Computed values

When 3R-tantalum disulfide (+1% equibiaxial strain in (0001)) is calculated with rVV10 (remark: without LO-TO splitting), the highest phonon wavenumber at q = 0 (without LO–TO splitting) is 382 cm⁻¹. Experiment gives unstrained TaS2 (2H, P63/mmc) a highest zone-centre phonon of 400 cm⁻¹ (Raman spectroscopy).
When RbCl₂ (I4/mmm) is calculated with r2SCAN+D3(BJ)-ATM, the calculated minimum direct band gap is 2.677 eV.